Benchmark for PrBi2O4Cl (P4/mmm)

Lattice constant c. Calculations give 8.779 Å with GGA-PBEsol. In the lab it is 9.002 Å (diffraction).

Volume. Calculations give 17.69 Å³/atom with r²SCAN, 16.83 Å³/atom with GGA-PBEsol, 17.36 Å³/atom with r2SCAN+rVV10, 17.32 Å³/atom with vdW-DF-cx and 18.24 Å³/atom with MACE-MPA-0 (machine-learned potential). Measurements give 17.28 Å³/atom (diffraction).

Lattice constant a. Calculations give 3.916 Å with GGA-PBEsol. Experiment gives 3.918 Å (diffraction).